Calculated properties

ZnAl2S4, sheet; GGA-PBEsol; average in-plane Young's modulus of the sheet: 97.02 N/m
Ni3 Pt1 Si4 in #6; revPBE; density of states within about 0.2 eV of the Fermi energy: 0.294 states/eV per atom
N2 Nb1 Ta1 in #187; r²SCAN; lowest zone-center optical phonon frequency (negative if imaginary): 149.3 cm-1
NiCuAl2 in P4/mmm, +3.6% biaxial strain in the (001) plane, other dimensions held; MACE-MPA-0 (machine-learned potential); lowest zone-center optical phonon frequency (negative if imaginary): 104.5 cm-1
La5 O9 Sc1 in #156; GGA-PBE; density: 6.208 g/cm3; mean distance to the closest neighbouring atom: 2.356 Å; lattice constant a: 3.878 Å; c: 18.15 Å; mean bond length between the Sc site and its 4 nearest neighbours: 2.202 Å
Cd2 Ge1 N4 Si1 in #4; r²SCAN+rVV10; m$_e$*: 0.23 m_e
Bi1 Ga1 in #166; r²SCAN (remark: doubtful); energy per atom referenced to the CsCl-type structure: 43.37 meV atom⁻¹
Cs3NbO8 in I-42m; GGA-PBE; V/N: 20.1 Å³/atom
Ag1 Cr1 S4 W1 in #10; GGA-PBE; V/N: 20.5 Å³/atom
Al1 In1 P2 in #115, +1% strain along [110], no Poisson relaxation; LDA; computed VBM–CBM gap: 1.31 eV; vs expt.: Al0.5In0.5P (alloy, F-43m): smallest direct gap = 2.69 eV (film, 5 K)
CuAl7 in C2/m, at 3 GPa; MACE-MPA-0 (machine-learned potential); V/N: 15.2 Å³/atom
Cl2 Cu1 Li1 in #31; GGA-PBEsol (remark: without LO-TO splitting); ω$_{max}$(Γ): 372 cm-1
Te1 Y1 in #194; GGA-PBE; bulk elastic modulus: 60 GPa; vs expt.: Te1 Y1 (phase not stated): bulk modulus = 67 GPa
Al4 As1 Sb3 in #38; PET-OMAD-S (machine-learned potential); lowest zone-center optical phonon frequency (negative if imaginary): 50.00 cm-1
Cs2SrSnCl6 in P4/mmm; PET-OMAD-S (machine-learned potential); elastic tensor component C$_{44}$: 5.47 GPa
Ge5 Si4 Sn1 in #119, +3% (001) biaxial strain; PET-OMAD-S (machine-learned potential); V/N: 23.2 Å³/atom
CuInCl4 in P2/m; optB88-vdW (remark: doubtful); hole effective mass m$_h$* harmonically averaged over directions: 4.027 m_e
In2 N5 Sc2 Y1 in #44; LDA; isotropic shear modulus μ (Hill approximation): 119.3 GPa; polycrystalline Young's modulus (Hill): 298.4 GPa; ν$_{VRH}$: 0.250; speed of sound (longitudinal, polycrystalline): 7.374 km/s; transverse acoustic velocity v$_T$ in polycrystalline form: 4.256 km/s
Cs1 I3 Pb1 in #140; HSE06@PBE; computed lowest direct band-gap energy E$_{dir}$: 1.821 eV
Al1 N1, nanosheet, -1.6% uniaxial strain along the shortest lattice vector; PBE0@PBE; CBM depth below vacuum: 1.78 eV
wurtzite InAs; RPBE; V/N: 31.1 Å³/atom; vs expt.: InAs (F-43m): volume = 27.79 Å³/atom (diffraction)
C1 Ge2 O6 in #21; GGA-PBE; m$_e$*: 0.48 m_e
Al3 Ga1 O6 in #146; optB88-vdW; computed VBM–CBM gap: 4.94 eV; vs expt.: Al3 Ga1 O6 (alloy, R-3c): band gap = 7.88 eV (film, XPS energy-loss onset)
As4 Ge1 Si1 Sn1 in #3; SevenNet-l3i5+D3(BJ) (machine-learned potential); V/N: 24.2 Å³/atom
MgCd2O3 in P3m1; r²SCANh; computed VBM–CBM gap: 1.38 eV
NiAs-type AlP in #194, +1% (0001) biaxial strain; r²SCAN; lowest zone-center optical phonon frequency (negative if imaginary): 172.4 cm-1
GaBSb2 in P3m1, on the lattice of InBSb2; revPBE; density of states within about 0.2 eV of the Fermi energy: 0.137 states/eV per atom
Ge6 Pb1 Sn1 in #156; LDA; V/N: 26.0 Å³/atom
O2 Pt1 S2 Sr2 in #44, [001] axis strained uniaxially by +1%; GGA-PBE; computed VBM–CBM gap: 0.00 eV
Nb1 S1 Se3 W1 in #156; LDA (remark: doubtful: it includes the strain energy of another functional's geometry); heat of formation: -0.82 eV/atom
Pb1 Pt6 Sb1 in #123, [110] axis strained uniaxially by -1.5%; GGA-PBE; lattice constant a: 4.099 Å; c: 8.219 Å; density: 18.04 g/cm3; mean distance to the closest neighbouring atom: 2.863 Å; shortest bond length from Pt to its first coordination sphere: 2.861 Å; longest Pt–neighbour distance in the first coordination sphere: 2.944 Å
Ba4 Hf1 O12 Ti2 Zr1 in #38, +2% (100) biaxial strain, out-of-plane dimension fixed; GGA-PBE; m$_e$*: 0.81 m_e